Computed values

| formula | symmetry | functional | volume [Å³ per atom] | expt. |
|---|---|---|---|---|
| Mn3O5 | P-1 | r²SCAN+U | 10.7 | - |
| Sr₂BN₂I | P2₁/m | DFT (r2SCAN) | 24.1 | volume 23.97 Å³/atom (diffraction) |